{"compound": "WCu7", "space_group": "I4/mmm", "method": "MACE-MPA-0 (machine-learned potential)", "elastic constant C44 [GPa]": 93.42, "Poisson's ratio (Hill average)": 0.397, "longitudinal speed of sound in a polycrystal [km/s]": 4.472, "transverse speed of sound in a polycrystal [km/s]": 1.851, "elastic Debye temperature [K]": 268.7}
{"compound": "cadmium(II) selenide", "space_group": "Cmcm, #63", "method": "LDA", "remark": "doubtful: it includes the strain energy of another functional's geometry", "energy of formation [eV/atom]": -0.36, "observed": "CdSe (hexagonal, P63mc): formation enthalpy -144.8 kJ/mol (298 K)"}
{"compound": "U₂Cu₄P₅", "space_group": "I4/mmm, #139", "method": "r²SCAN", "density of states within about 0.4 eV of the Fermi level [states/eV per atom]": 0.558, "spin polarisation near the Fermi level [%]": 51.35, "largest spin moment on one atom [μB]": 2.015}
{"compound": "barium ferromolybdate", "space_group": "P4/mmm, #123", "method": "GGA-PBEsol", "energy of formation [eV/atom]": -2.32}
{"compound": "ScPt₅In₂", "space_group": "I4/mmm, #139", "system": "+0.75% (001) biaxial strain", "method": "LDA", "density of states within about 0.2 eV of the Fermi level [states/eV per atom]": 0.270}
{"compound": "C₄F₆", "space_group": "R-3m, #166", "system": "under an applied pressure of 4.5 GPa", "method": "MACE-MPA-0+D3(BJ) (machine-learned potential)", "volume [Å³/atom]": 11.5}
{"compound": "Mg₄Se₂STe", "space_group": "I-42m, #121", "method": "PET-OMat-S (machine-learned potential)", "shear modulus (Hill average) [GPa]": 15.08, "Young's modulus (Hill average) [GPa]": 40.76, "elastic constant C11 [GPa]": 58.21, "elastic constant C12 [GPa]": 40.37, "elastic constant C13 [GPa]": 39.48, "elastic constant C33 [GPa]": 55.49}
{"compound": "SrPdAs", "space_group": "P-6m2, #187", "system": "in the unit cell of BaPdAs", "method": "HSE06", "calculated band gap [eV]": 0.00}
{"compound": "VAu₃", "space_group": "Pm-3m, #221", "method": "GGA-PBEsol", "remark": "without LO-TO splitting", "top optical phonon [cm-1]": 175}
{"compound": "Zr5C4", "space_group": "R-3m", "method": "GGA-PBEsol", "energy of formation [eV/atom]": -0.85}
{"compound": "AgBC₄As₄", "space_group": "P-43m, #215", "method": "HSE06", "energy of formation [eV/atom]": 1.26}
{"compound": "Ti2Ni7", "space_group": "Fmmm", "method": "PET-OMat-S (machine-learned potential)", "energy of formation [eV/atom]": -0.33}
{"compound": "AcLaTl₂Te₃Se", "space_group": "C2/m, #12", "system": "-0.5% (001) biaxial strain", "method": "HSE06", "volume [Å³/atom]": 38.0}
{"compound": "In₂Cu₂BiSb", "space_group": "P-4m2, #115", "system": "under an applied pressure of 4 GPa", "method": "PET-MAD-S 1.6 (machine-learned potential)", "volume [Å³/atom]": 21.8}
{"compound": "TaTi₂C₂", "space_group": "P6₃/mmc, #194", "method": "LAK", "density of states within about 0.2 eV of the Fermi level [states/eV per atom]": 0.611}
{"compound": "ZrSi₄C₃Ge₂", "space_group": "Imm2, #44", "method": "LDA", "energy of formation [eV/atom]": 0.08}
{"compound": "Hg₃SeTe₂", "space_group": "I-4m2, #119", "method": "PET-MAD-S 1.6 (machine-learned potential)", "energy of formation [eV/atom]": -0.22}
{"compound": "C₁₂H₁₁Cl₃CoN₆", "space_group": "P-1, #2", "system": "under an applied pressure of 2 GPa", "method": "r2SCAN+rVV10", "volume [Å³/atom]": 10.4, "observed": "C12H11Cl3CoN6 (P-1) at ambient pressure: volume 11.87 Å³/atom (100 K, diffraction)"}
{"compound": "TaPt₃", "space_group": "Pm-3m, #221", "system": "+2% (110) biaxial strain", "method": "optB88-vdW", "density of states within about 0.2 eV of the Fermi level [states/eV per atom]": 1.277, "mean Fermi velocity [10⁵ m/s]": 2.459}
{"compound": "Mg₄GaPb", "space_group": "Imma, #74", "method": "MACE-MPA-0 (machine-learned potential)", "transverse speed of sound in a polycrystal [km/s]": 2.126, "elastic Debye temperature [K]": 241.3}
{"compound": "InAl₂Ga₂Sb₅", "space_group": "Cm, #8", "system": "Cm-ordered", "method": "PET-OMat-S (machine-learned potential)", "bulk modulus [GPa]": 43}
{"compound": "C₈H₂₀AsLiO₄", "space_group": "C2/c, #15", "system": "under an applied pressure of 3 GPa", "method": "r2SCAN+D3(BJ)", "net moment [μB/atom]": 0.06}
{"compound": "copper(II) metavanadate", "space_group": "P-1, #2", "system": "-2% uniaxial strain parallel to [001]", "method": "MACE-MPA-0+D3(BJ) (machine-learned potential)", "volume [Å³/atom]": 11.4}
{"compound": "V₃GaC", "space_group": "Pm-3m, #221", "method": "HSE06", "net moment [μB/atom]": 1.05}